Calculated properties

Sb5O7I (P21/c), structure relaxed with r2SCAN+rVV10 / G0W0 from r2SCAN / calculated electronic band gap 4.25 eV [experimental value: optical gap = 3.3 eV (2MC, single crystal, 298 K, optical absorption edge)]
Ba3Dy2P4S16 (Pbcn) / SCAN / cell volume per atom 25.1 A^3/atom [experimental value: volume = 24.72 Å³/atom (293 K, diffraction)]
Mg2Pb (Fm-3m) / revPBE+D3 / calculated electronic band gap 0.00 eV
orthorhombic yttrium orthoferrite / PBEsol (remark: the highest polar mode's) / zone-centre transverse optical phonon frequency 526 cm-1
Na2ZnGe2Se6 (I4/mcm) / HSE06+D3 / E_f -0.72 eV per atom
gadolinium silicide (Gd5Si3) (P63/mcm) / r2SCAN / E_f -0.73 eV per atom
Ni3TeO6 (nickel orthotellurate) (R3) / optB88-vdW / lattice parameter a 5.136 Å / c lattice constant 13.870 Å [experimental value: a = 5.109, c = 13.767 Å (292 K, diffraction)]
klockmannite copper(II) selenide / BEEF-vdW / lattice parameter a 4.075 Å / c lattice constant 17.751 Å [experimental value: a = 3.939, c = 17.25 Å (α, klockmannite, sub-cell, X-ray diffraction)]
corundum-type Mg4Ta2O9 (P-3c1) / B3LYP / electronic contribution to the dielectric constant 3.46
wolframite indium tantalate / r2SCAN+rVV10 / E_f -2.68 eV per atom
L12 PdAu3 (Pm-3m) / r2SCAN-L / E_f -0.08 eV per atom [experimental value: PdAu3 (alloy, Fm-3m): formation enthalpy = -32 kJ/mol (298 K, direct reaction calorimetry)]
tetragonal spinel LiZnNbO4 (P4322) / B3LYP / low-frequency dielectric constant 18.0 [experimental value: static permittivity = 15.6 (powder, microwave dielectric measurement)]